Computed values

Compound; Space group; Method; Cell volume per atom [Å³/atom]; lab value
Mg5Ag2Sb4; P-42m; r²SCAN; 26.4; -
ZrNH; F-43m; r²SCAN; 10.5; -
Mg2Hf3N5; R-3m; r²SCAN; 11.2; -
MoTe3O9; P31c; r²SCAN+rVV10; 13.8; -
HfCuRbTe3; Cmcm; r²SCAN+rVV10; 29.9; -
CsSrSbO3; P213; r²SCAN; 24.0; -
Y2Zr3Rh2; C2/c; r²SCAN; 23.2; -
Mg2Ga2(CN2)5; P-1; r²SCANh; 11.0; -
GST124; Pnma; r²SCAN; 33.1; -
BiPbTe2; R-3m; r²SCAN+rVV10; 33.2; -
ZnGeP2; Pna21; HSE; 20.1; ZnGeP2 (I-42d): volume 20.05 Å³/atom (diffraction)
divanadium nitride; P42/mnm; r²SCAN; 10.6; -